| Compound | Symmetry | Case | Functional | Result | observed |
|---|---|---|---|---|---|
| Cu2ZnGeTe3S | Cm | - | r2SCANh | net spin moment 0.00 μ_B/atom | - |
| Cu2ZnSiSe3S | Cm | - | HSE | calculated energy band gap 1.79 eV | - |
| SrLaGa3O7 | Cmm2 | - | HSE | calculated energy band gap 5.04 eV | - |
| ZnMnTi2O6 | R3 | - | r2SCAN+U | lowest optical phonon frequency at Γ 135 cm⁻¹ | - |
| SnO2 | P42/mnm | temperature: 300 | Boltzmann equation in PET-MAD, on a structure that the potential relaxed and DFT didn't | average phonon thermal conductivity at 300 K from Boltzmann transport with an ML potential 44.96 W m⁻¹ K⁻¹; κph at 300 K along the most thermally conductive direction, from the BTE using a machine learning potential (MLP) 59.67 W m⁻¹ K⁻¹; lattice thermal conductivity along the least conductive direction at 300 K (BTE, machine-learned potential) 37.61 W m⁻¹ K⁻¹; max-to-min anisotropy ratio of the phonon thermal conductivity at 300 K from BTE calculations with a machine-learned force field 1.59; directionally averaged lattice thermal conductivity κL of the isotopically pure crystal at 300 K from the phonon BTE with an ML potential 47.68 W m⁻¹ K⁻¹; avg. phonon linewidth/frequency (300 K, BTE, ML potential) 0.67 % | thermal conductivity = 30.3 W/(m K) (ceramic, 311 K, 98% SnO2, bulk density 6.62 g/cm3) |
| HgIn4Te3 | P2/c | - | r2SCAN with the coupling to phonons | linear specific heat coefficient at the r2SCAN level 10.34 mJ/(mol K²) | - |
| ordered BeTe0.6Se0.4 | C2 | - | r²SCAN | incompressibility 66 GPa | - |
| ordered Mg0.25Zn0.75O | Pmn21 | temperature: 300 | r²SCAN | κL,c(300 K) from DFT (r2SCAN) + phonon BTE 30.19 W m⁻¹ K⁻¹ | - |
| Ag2MgSiTe4 | I-4 | - | HSE | calculated Eg^dir 1.78 eV | - |
| MgTi4N5 | C2/m | - | r²SCAN | median-to-maximum ratio of the plasma frequencies along the three principal axes 0.89; solar absorptance αs (flat surface) 43 %; visible light transmission (VLT) at 10 nm film thickness 72 %; plasmonic quality factor −ε1/ε2 at 633 nm 0.71; 633 nm reflectivity 44 %; reflectance difference between polarizations at 633 nm 19 points | - |
| CsCl-type FeSi | - | - | HSE | calculated energy band gap 0.00 eV | FeSi (B20 cubic chiral, P213): band gap = 0.06 eV (single crystal, electrical resistivity) |
| Hf2Ta2C3 (0 0 1) surface | C2/m | - | r²SCAN | work function Φ 3.89 eV | - |